Simulation summary

- cubic ThPb in No. 225: DFT (PBEsol) cell volume per atom 32.8 Å³/atom [experiment: ThPb (I41/amd): volume = 29.15 Å³/atom (diffraction)]
- orthorhombic LiHCl2 in No. 31: r2SCAN meta-GGA ion-clamped dielectric constant (r²SCAN) 2.75
- trigonal SrBeSbH in No. 156: DFT (PBEsol) n∞ (PBEsol) 3.21, minimum phonon energy ħω at q = k_CBM − k_VBM 9.8 meV
- hexagonal TiNb2GeC2 in No. 194: PBEsol, quasi-harmonic to first order PBEsol coefficient of linear thermal expansion (CLTE) at room temperature, averaged over the three axes 6.8 ppm/°C, PBEsol mean coefficient of linear thermal expansion (CLTE) between 300 and 1000 K 7.9 ppm/°C, thermodynamic Gruneisen parameter γth from PBEsol at room temperature 1.65, isochoric thermal pressure coefficient at room temperature calculated with the PBEsol functional 4.31 MPa/K
- tetragonal CsAlGeSe4 in No. 82: r²SCAN+rVV10 lowest optical phonon frequency ω_opt(Γ) 7 cm^-1, highest optical phonon frequency for q → 0 including the nonanalytic term 424 cm^-1, mean polar phonon frequency 8 cm^-1
- monoclinic SbPO4 (antimony phosphate) in No. 11: r²SCAN+rVV10 with independent particles and HSE06's gap, at 589 nm Δn at 589 nm (for hν < direct Eg) 0.119, refractive index n at 589 nm (below the direct band gap) 1.89
- rhombohedral Ca2PI in No. 166: r2SCAN meta-GGA density 3.32 g/cm^3, signed distance to the hull of all other phases (positive above) -61 meV atom⁻¹, cohesive energy Ec 3.84 eV atom⁻¹
- monoclinic W2TcAsSe5 in No. 8: optB86b-vdW cell volume per atom 20.3 Å³/atom
- CoSi in P-62m: DFT (PBEsol) intrinsic resistivity at 300 K 6.5 μΩ-cm [experiment: CoSi (P213): resistivity = 149 μΩ cm]
- tetragonal Ag4CuI4Br in No. 82: r2SCAN meta-GGA magnetic moment 0.00 μB per atom
- Cd4B6O13 in I-43m, element: Cd: r²SCAN, harmonic r2SCAN wavenumber of the lowest Γ-point optical phonon (negative when imaginary) 81 cm^-1, maximum Γ-point phonon frequency ω_max (r²SCAN, no non-analytic term correction) 1067 cm^-1, softest cell-doubling zone-boundary phonon in r2SCAN (imaginary frequencies given as negative) 70 cm^-1, softest unstable phonon frequency calculated with the r2SCAN functional (negative, or 0 if there is none) 0 cm^-1, highest lattice vibrational frequency from the r2SCAN meta-GGA 1125 cm^-1, r²SCAN mean phonon frequency 550 cm^-1
- Na4WO5 in P-1: HSE06 hybrid DFT cell volume per atom 12.0 Å³/atom
- triclinic Hg2TaOF5 in No. 1: r²SCAN+rVV10 cell volume per atom 16.6 Å³/atom
- YInS2 in R-3m: r²SCAN+rVV10 formation energy per atom -1.63 eV atom⁻¹
- orthorhombic BiSeCl (bismuth selenochloride) in No. 62: HSE06 hybrid DFT theoretical energy gap 2.03 eV
- tetragonal TaBO4 (tantalum borate) in No. 141: r2SCAN meta-GGA theoretical Kane energy at the minimum direct band gap 0.08 eV